DFT results

PdSe2Br6 in No. 2, at 4 gigapascals by HSE06+D3 → calculated electronic band gap 2.0 eV
FeCo2Ga in No. 225, +1.6% biaxial strain parallel to (001) by DFT-HSE06 → calculated electronic band gap 0.0 eV [lab value: unstrained FeCo2Ga (Fm-3m): band gap 0 eV (metallic, no gap)]
CdZn2S2Se in No. 119, in the unit cell of MgZn2S2Se by DFT-PBEsol → calculated electronic band gap 1.3 eV
AgCuHgSnS4 in I-4, +1.5% biaxial strain in the (100) plane, other dimensions held by DFT-r2SCAN → calculated electronic band gap 0.0 eV
beta-krypton(II) fluoride, at 0.5 gigapascals by DD-PBE0 → calculated electronic band gap 7.1 eV
ordered Ge0.5Sn0.5S1.5Te0.5 in No. 156, -0.5% biaxial strain parallel to (0001) by HSE06+D3(BJ) → calculated electronic band gap 0.0 eV
zinc silicon diarsenide in No. 33 by DFT (LDA) → calculated electronic band gap 0.9 eV [lab value: ZnSiAs2 (chalcopyrite, I-42d): band gap 1.7 eV (298 K)]
RbMg4P2As in P4/mmm, +1.2% uniaxial strain along [100] by DFT-HSE06 → calculated electronic band gap 1.8 eV